Simulation summary

| formula | space group | system | theory | remark | average volume per atom [Å^3/atom] | lab value |
|---|---|---|---|---|---|---|
| CaCuO$_{2}$ | P4/mmm | - | PBEsol | - | 12 | - |
| Ge3Sn3N8 | R3 | - | PET-OMAD-S (machine-learned potential) | - | 13 | - |
| Ta2NbCo9 | P4/mmm | - | PBEsol | - | 12 | - |
| In$_{2}$Fe$_{2}$CSe | P4mm | - | PET-OMat-S (machine-learned potential) | - | 18 | - |
| TlYS2 | R-3m | - | PBE | - | 26 | - |
| ordered MoS$_{1.5}$Se$_{0.5}$ | P3m1 | - | PBE+D3(BJ) | - | 18 | - |
| SiO$_{2}$ | P6$_{2}$22 | P = 10 GPa | PBE | - | 13 | SiO2 (P6222) at ambient pressure: volume = 13.23 Å³/atom (diffraction) |
| Y$_{3}$ScO$_{6}$ | P3m1 | - | r²SCAN | - | 13 | - |
| ordered Hf$_{0.5}$Zr$_{0.5}$SSe | Cm | +1.5% strain applied along the [001] axis | PET-MAD-S 1.6+D3(BJ) (machine-learned potential) | - | 24 | - |
| Ba2SnPbO6 | Fm-3m | -1% biaxial strain in the (001) plane | PBE | - | 15 | - |
| TiSi | Cmmm | - | PBE | - | 15 | - |
| NbW | Cmmm | -0.75% strain applied along the [010] axis | optB88-vdW | - | 17 | - |
| FeGa | Pm$\bar{3}$m | - | r²SCAN | doubtful | 13 | FeGa (R-3m): volume = 13.33 Å³/atom (diffraction) |
| Eu$_{3}$Au$_{14}$Bi | P3m1 | - | PBE+U | - | 21 | - |
| ordered Ta$_{0.5}$Nb$_{0.5}$N | Pm | - | r²SCAN | - | 11 | - |
| CdZnAsF | P$\bar{6}$m2 | P = 6 GPa | CHGNet 0.3.0 (machine-learned potential) | - | 20 | - |
| Ta$_{3}$Al | Pm$\bar{3}$n | - | LDA | - | 17 | - |
| zinc-blende FeN | - | - | WC | - | 9 | volume = 9.99 Å³/atom (diffraction) |
| cubic ZnS | - | - | optB88-vdW | - | 20 | volume = 19.09 Å³/atom (diffraction) |
| YInGa$_{2}$O$_{6}$ | R3 | - | PBE | - | 12 | - |
| ordered GaAs$_{0.75}$P$_{0.25}$ | Cm | (001) biaxial strain, ε = -2% | r²SCAN+D3(BJ) | - | 21 | - |
| 3C-SiC | - | +1% strain applied along the [110] axis | PW91 | - | 11 | unstrained SiC (F-43m): volume = 10.35 Å³/atom (diffraction) |
| La$_{2}$RuAlO$_{6}$ | Fm$\bar{3}$m | - | LDA | - | 11 | - |
| YCo$_{2}$Ge$_{2}$ | I4/mmm | - | PBEsol | - | 15 | - |
| MnFe$_{2}$Ni$_{9}$ | Cmmm | - | PBE | - | 11 | - |
| Sc$_{2}$Ru$_{3}$Ni$_{3}$C$_{2}$ | P$\bar{4}$m2 | - | revPBE | - | 13 | - |
| TaPt$_{2}$Se$_{4}$Te$_{2}$ | C2/m | - | LDA | - | 23 | - |
| Ga3AsSb2 | Imm2 | - | PBEsol | - | 27 | - |
| CsRbLi4I6 | C2/m | - | PET-OMAD-S (machine-learned potential) | - | 35 | - |
| WCrO$_{6}$ | P4/mmm | (001) biaxial strain, ε = -3% | r²SCAN | - | 12 | - |
| GeSi$_{5}$ | P3m1 | (0001) biaxial strain, ε = +0.75% | PBEsol | - | 21 | - |
| MoRuSe$_{2}$Te$_{2}$ | P2/m | P = 1 GPa | LDA | - | 21 | - |